Simulation summary

- TaSb2 [I4/mcm, no. 140]: PBEsol resistivity from phonons at 300 K (in the basal plane) 40.71 μΩ cm, resistivity from phonons at 300 K (along c) 27.98 μΩ cm, electron-phonon coupling constant λ 0.555, electrons' mean free path at 300 K 4.345 nm
- D022 Al3Ti: r2SCAN resistivity from phonons at 300 K (in the basal plane) 9.266 μΩ cm, resistivity from phonons at 300 K (along c) 10.11 μΩ cm, electron-phonon coupling constant λ 0.169, electrons' mean free path at 300 K 16.00 nm; vs experiment: Al3Ti (I4/mmm): resistivity = 20 μΩ cm (film, approximate value)
- rutile RhO2: PBEsol resistivity from phonons at 300 K (in the basal plane) 9.444 μΩ cm, resistivity from phonons at 300 K (along c) 12.36 μΩ cm, electron-phonon coupling constant λ 0.172, electrons' mean free path at 300 K 11.93 nm; vs experiment: RhO2 (P42/mnm): resistivity = 80 μΩ cm (film, 295 K)
- IrAgNiAl3 [P4mm]: r2SCAN resistivity from phonons at 300 K (in the basal plane) 9.677 μΩ cm, resistivity from phonons at 300 K (along c) 9.838 μΩ cm, electron-phonon coupling constant λ 0.268, electrons' mean free path at 300 K 19.80 nm
- beta1-NiZn [P4/mmm]: r2SCAN resistivity from phonons at 300 K (in the basal plane) 5.061 μΩ cm, resistivity from phonons at 300 K (along c) 2.655 μΩ cm, electron-phonon coupling constant λ 0.128, electrons' mean free path at 300 K 27.48 nm
- AlTi2C MAX phase [P6_3/mmc, no. 194], (0001) in-plane biaxial strain of +0.75%: PBEsol resistivity from phonons at 300 K (in the basal plane) 8.643 μΩ cm, resistivity from phonons at 300 K (along c) 33.62 μΩ cm, electron-phonon coupling constant λ 0.154, electrons' mean free path at 300 K 15.61 nm; vs experiment: unstrained AlTi2C (P63/mmc): resistivity = 36 μΩ cm (295 K), resistivity = 22.6 μΩ cm (298 K, electrical conductivity)
- LuB2 [P6/mmm, no. 191], in the MgB2 lattice: r2SCAN resistivity from phonons at 300 K (in the basal plane) 6.387 μΩ cm, resistivity from phonons at 300 K (along c) 7.594 μΩ cm, electron-phonon coupling constant λ 0.329, electrons' mean free path at 300 K 16.11 nm
- NiSi2 [Fm-3m], -1.5% uniaxial strain along [001]: r2SCAN resistivity from phonons at 300 K (in the basal plane) 11.27 μΩ cm, resistivity from phonons at 300 K (along c) 12.12 μΩ cm, electron-phonon coupling constant λ 0.269, electrons' mean free path at 300 K 14.14 nm; vs experiment: unstrained NiSi2 (Fm-3m): resistivity = 50 μΩ cm (approximate value, silicide formed at 750 C)
- epsilon-ZrH2 [I4/mmm, no. 139]: PBEsol resistivity from phonons at 300 K (in the basal plane) 12.88 μΩ cm, resistivity from phonons at 300 K (along c) 12.26 μΩ cm, electron-phonon coupling constant λ 0.185, electrons' mean free path at 300 K 16.54 nm
- AlRh [P6_3/mmc, no. 194]: r2SCAN resistivity from phonons at 300 K (in the basal plane) 11.30 μΩ cm, resistivity from phonons at 300 K (along c) 6.813 μΩ cm, electron-phonon coupling constant λ 0.333, electrons' mean free path at 300 K 9.128 nm
- hexagonal HfB2: PBEsol resistivity from phonons at 300 K (in the basal plane) 4.401 μΩ cm, electron-phonon coupling constant λ 0.122, electrons' mean free path at 300 K 49.18 nm; vs experiment: resistivity = 8.8 μΩ cm (293 K)
- body-centered tetragonal In, under 0.5 GPa: r2SCAN resistivity from phonons at 300 K (in the basal plane) 9.359 μΩ cm, resistivity from phonons at 300 K (along c) 9.881 μΩ cm, electron-phonon coupling constant λ 1.157, electrons' mean free path at 300 K 7.816 nm; vs experiment: In (I4/mmm) at ambient pressure: resistivity = 8.33 μΩ cm (in the basal plane, 298 K), electron–phonon coupling constant = 0.81 (empirical value); In (tetragonal, I4/mmm) at ambient pressure: resistivity = 8 μΩ cm (single crystal, along c, 298 K)